Computed values

Y6Cd2AlIn3 (space group I4mm) | r2SCAN-L | calculated E<sub>gap</sub> 0.0 eV
BaHOCl (space group P6<sub>3</sub>mc), at the lattice parameters of BaHOBr | HISS+SOC | calculated E<sub>gap</sub> 6.9 eV
zinc-blende boron nitride, -2.4% strain applied along the [001] axis | Hartree-Fock | calculated E<sub>gap</sub> 13.2 eV [expt.: unstrained BN (zincblende, F-43m): band gap 6.4 eV (300 K)]
ordered Ge<sub>0.25</sub>Si<sub>0.75</sub> (space group P-6m2), -3% isotropic strain within the (0001) plane | HSE | calculated E<sub>gap</sub> 0.9 eV
InAl<sub>2</sub>NP<sub>2</sub> (space group I-4m2), +2.25% shear deformation between [100] and [001] | HSE | calculated E<sub>gap</sub> 1.1 eV
KGdTe<sub>2</sub> (space group R-3m), +1.6% [0001] uniaxial strain, lateral dimensions fixed | r2SCAN0 | calculated E<sub>gap</sub> 2.5 eV
TeSe<sub>2</sub> (space group C2/m) | HSE06+D3(BJ) | calculated E<sub>gap</sub> 0.5 eV
1T-platinum disulfide | rVV10 | calculated E<sub>gap</sub> 0.3 eV [expt.: band gap 0.7 eV (powder, quoted from Hulliger)]
In2AlN3 (space group P3m1), -1.5% uniaxial strain along [0001], other dimensions held | AM05 | calculated E<sub>gap</sub> 0.5 eV
LuZrTi2P2 (space group I4mm) | HSE12s | calculated E<sub>gap</sub> 0.0 eV
HfMo3C2N2 (space group P3m1) | HSE | calculated E<sub>gap</sub> 0.0 eV
Sb<sub>4</sub>Se<sub>4</sub>BrCl<sub>3</sub> (space group P3m1) | HSE06+D3 | calculated E<sub>gap</sub> 1.5 eV